Computed values

Within r2SCAN+rVV10, scheelite-type MoSrO$_4$ is found to have a calculated minimum vertical band gap of 4.141 eV.
Within DFT-LDA, SrAg2S2 [P-3m1] is found to have a volume per atom of 20.5 Å³/atom.
Ru$_7$Mo [Cmm2] was studied in GFN1-xTB (tight binding), where its volume per atom equals 14.7 Å³/atom.
Within r2SCAN meta-GGA, ScCsO$_2$ [R-3m] (remark: without LO-TO splitting) is found to have a highest phonon wavenumber at q = 0 (without LO–TO splitting) of 502 cm^-1.
SrSc2O4 [Fd-3m] was studied in rigid-ion Morse (force field), where its volume per atom equals 14.4 Å³/atom.
α-quartz SiO$_2$ [P3$_2$21] (P = 3 GPa) was studied in DFT (PBEsol) (remark: without LO-TO splitting), where its highest phonon wavenumber at q = 0 (without LO–TO splitting) equals 1128 cm^-1. Experiment gives SiO2 (P3221) at ambient pressure a highest zone-centre phonon of 1157 cm⁻¹ (1.5 K, infrared reflectivity fit).
Within M08-HX, full-Heusler AuBa$_2$Sb (+4.5% biaxial strain parallel to (001), zero out-of-plane strain) is found to have a calculated minimum vertical band gap of 3.152 eV.
Within PET-OMat-S (machine-learned potential), PdAuIn2 [Immm] is found to have a highest Gamma-point phonon wavenumber of the calculated cell of 138.8 cm^-1.
Within r2SCAN+D3(BJ)-ATM, In$_3$Zr [I4/mmm] is found to have a volume per atom of 22.1 Å³/atom.
Within SCAN, GaSiCN [P3m1] is found to have a volume per atom of 10.9 Å³/atom.
Ag$_3$ScLuLa [I4/mmm] was studied in HSE06 hybrid DFT, where its volume per atom equals 23.5 Å³/atom.
Within PET-OMAD-S (machine-learned potential), CuNb2S5O [P1] (+1.5% uniaxial strain along [010]) is found to have a volume per atom of 20.4 Å³/atom.
ZrNbNiSi3 [Amm2] was studied in HSE06 hybrid DFT, where its DOS near E$_F$ (about ±0.2 eV) equals 0.309 states/eV per atom.
Nb$_2$TaZr [Fm-3m] was studied in r2SCAN meta-GGA, where its ΔE$_f$ equals 0.08 eV per atom.
CuZnLi$_2$Fr$_2$Po$_4$ [C222] was studied in HSE06 hybrid DFT, where its ΔE$_f$ equals -0.70 eV per atom.
Sr2Mg3O5 [Immm] (+0.8% uniaxial strain along [001]) was studied in rVV10, where its volume per atom equals 13.3 Å³/atom.
Within HSE06 hybrid DFT, SrH$_4$O$_2$BrCl [Cm] is found to have a ΔE$_f$ of -1.56 eV per atom.
Within HSE06+D3(BJ), TiAs$_2$O$_6$Cl$_2$ [P-3] is found to have a calculated minimum vertical band gap of 5.003 eV, a shear modulus (VRH average) of 15.43 GPa, a VRH Young's modulus of 34.39 GPa, a single-crystal elastic constant C11 of 61.60 GPa, a single-crystal elastic constant C12 of -4.07 GPa and a single-crystal elastic constant C13 of 5.25 GPa.
Ga$_4$N$_3$P [P3m1] was studied in DFT (PBEsol), where its ΔE$_f$ equals -0.35 eV per atom.
Ga$_2$CrO$_4$ [P-3m1] was studied in rVV10, where its DOS near E$_F$ (about ±0.2 eV) equals 0.327 states/eV per atom, its spin polarisation near the Fermi level equals 63.67 %, its shear modulus (VRH average) equals 34.91 GPa, its VRH Young's modulus equals 92.30 GPa, its single-crystal elastic constant C11 equals 206.7 GPa and its single-crystal elastic constant C12 equals 135.5 GPa.
InGa2Sb2As [Imm2] was studied in r2SCAN meta-GGA (remark: doubtful: the gap is so narrow that the bands may be inverted), where its reciprocal of the direction-averaged inverse hole effective mass equals 0.050 m₀.
Within MACE-MPA-0 (machine-learned potential), Ga$_2$RhMg$_3$ [Immm] (-2% uniaxial deformation along [100]) (remark: doubtful: it relaxed to a cell whose proportions differ from the given one's by over 8%; without LO-TO splitting) is found to have a highest phonon wavenumber at q = 0 (without LO–TO splitting) of 276 cm^-1.
TiMg$_2$O$_4$ [P-3m1] was studied in MACE-MPA-0 (machine-learned potential), where its volume per atom equals 11.7 Å³/atom.
Y2NiZnSi2 [Pmm2] was studied in HSE06 hybrid DFT, where its incompressibility equals 97 GPa.